According to r2SCAN, Hf6Ta4Ga5Ge (space group No. 12) (close pair) has an average DOS within approximately ±0.4 eV of the Fermi level of 0.405 states/eV per atom and a pair interaction energy (negative = attractive) of 0.025 eV.
According to r2SCAN, Cl at the O position (4-fold site) in CaSc2MoO6 (space group No. 146) (1 in 24) (remark: doubtful: the cells may differ in a second way, such as a distortion that only some of them made, so their differences needn't come from the stated change) has a change in cell volume per atom of 3.006 %.
According to PBEsol, the (101) surface of Y3Ni2Zn (space group P4/mmm) (12.9 Å film) has a WF of 3.55 eV.
According to PBEsol, the Ti2Ge (001) surface (space group No. 139) (21.4 Å film) has a WF of 3.68 eV.
At the optB88-vdW level, TiW7 (space group No. 229) shows an average DOS within approximately ±0.4 eV of the Fermi level of 0.451 states/eV per atom.
According to HSE06, O at the N position (site 2 of 4) in SnSi2N4 (space group No. 9) (1 in 16) has a substitution energy E_sub of -1.02 eV.
At the r2SCAN+SOC level, the (100) surface of TiPtPdAu (space group I-4m2) (5.9 Å film) shows a WF of 4.69 eV.
According to PBEsol, V6BC3 (space group No. 12) has a calculated band gap of 0.00 eV.
At the LDA level, Zn at the In position (site 6 of 6) in In3P2Sb (space group No. 8) (1 in 18) (remark: doubtful: it includes the strain energy of another functional's geometry) shows a substitution energy E_sub of 0.04 eV.
At the PBEsol+D3 level, Ag3PS4 (space group No. 31) shows a calculated band gap of 1.23 eV. In experiments on it, the band gap is 2.43 eV (powder, diffuse reflectance).
According to PBEsol, a neutral Ru-on-Ir antisite in Ru3Ir2Cu2Al3 (space group P-1) (30-atom cell) has an average DOS within approximately ±0.4 eV of the Fermi level of 0.912 states/eV per atom.
According to r2SCAN+rVV10, Cu substituting for Ti (6-fold site) in Ti4AlN3 (space group P63/mmc) (12.5% Cu) has a calculated energy separation between the highest filled and lowest empty states of 0.000 eV.
According to PBEsol, ZB InP has a bulk modulus of 66 GPa. When InP (F-43m) is measured, the bulk modulus is 71.1 GPa (zincblende, ultrasonic).
At the HSE06 level, Au substituting for Cu in NiCu2Al3 (space group P4/mmm) (1 in 8) shows an average DOS within approximately ±0.4 eV of the Fermi level of 0.169 states/eV per atom.
At the r2SCAN level, the (001) surface of Sc4TiSb5 (space group I4/mmm) (14.4 Å film) shows a WF of 4.19 eV.
According to HSE06, Hf2ZrC3 (space group P-3m1) has an average DOS within approximately ±0.4 eV of the Fermi level of 0.107 states/eV per atom.
At the vdW-DF level, Zr at the Ti position in TiRh5 (space group No. 65) (1 in 6) (remark: doubtful: it includes the strain energy of another functional's geometry) shows a substitution energy E_sub of -0.10 eV.
At the OFR2 level, Pb at the Zr position (site 1 of 2) in Hf3Zr4TaN8 (space group No. 166) (1 in 8) (remark: doubtful: it includes the strain energy of another functional's geometry) shows a substitution energy E_sub of 6.20 eV.
According to PBEsol, HfScZnAl3 (space group No. 160) has an average volume per atom of 16.9 Å3/atom.
According to WC, the CuCrS2 (11-20) surface (space group No. 160) (3.5 Å film) (remark: doubtful: it includes the strain energy of another functional's geometry) has an E_surf of 0.66 J/m2.
At the r2SCAN+D4 level, the CdZn4Te5 (010) surface (space group No. 8) (4.3 Å film) shows a calculated minimum vertical band gap of 2.741 eV.
At the r2SCAN+D4 level, S substituting for Se (3-fold site) in a sheet of Bi2Se2Te (12.5% S) (remark: doubtful) shows a VBM depth below vacuum of 5.64 eV.
According to r2SCAN+SOC, Te substituting for I (site 2 of 3) in ZrI2Cl (space group Amm2) (1 in 16) (remark: doubtful: it includes the strain energy of another functional's geometry) has a substitution energy E_sub of 0.44 eV.
At the r2SCAN level, TaNbW2Mo4 (space group P2/m) shows a bulk modulus of 263 GPa.
At the PBEsol level, the (110) surface of Ti4CrPd3 (space group P4/mmm) (6.2 Å film) shows an average DOS within approximately ±0.2 eV of the Fermi level of 1.217 states/eV per atom, a spin polarization around the Fermi energy of -9.85 % and a maximum local spin moment of 1.440 μB.
According to PBEsol, a thin film exposing the (010) face of Mn2Ag2AlS6 (about 10 Å thick (on the ordered crystal's own axes), with O for the outermost S) has an average nearest-neighbor distance of 2.092 Å, a thickness between the outermost atoms of 8.355 Å and a minimum distance d_min from a substitution site to any atom in the rest of the slab of 1.768 Å.
According to r2SCAN, a neutral Sc monovacancy in Sr3Sc2Cu2O5Se2 (space group No. 139) (28-atom cell) (remark: doubtful: the moment doesn't fit the electron count, so bands are partly filled on this k-mesh) has a total spin moment ms of the cell of 0.865 μB and a maximum local spin moment of 0.385 μB.
At the LDA level, the MgSc4C2S (11-20) surface (space group No. 187) (5.0 Å film) shows a WF of 3.34 eV.
At the r2SCAN level, the FePd3Cu (001) surface (space group No. 63) (7.7 Å film) shows an average nearest-neighbor distance of 2.550 Å, a film thickness t from the outermost nuclear positions of 5.882 Å and a smallest interatomic separation of 2.513 Å.
According to r2SCAN, the TiPtGa (11-20) surface (space group No. 194) (4.4 Å film) has an E_surf of 1.71 J/m2.
According to BEEF-vdW, a neutral In vacancy (next to 2 Zn) in Sr2ZnIn2 (space group C2/m) (30-atom cell) has an average DOS within approximately ±0.4 eV of the Fermi level of 0.690 states/eV per atom.
According to PBEsol, a neutral Br vacancy (4-fold site) in Rb2NaScBr6 (space group I4/m) (30-atom cell, from the pure elements) has an E_form of 3.63 eV.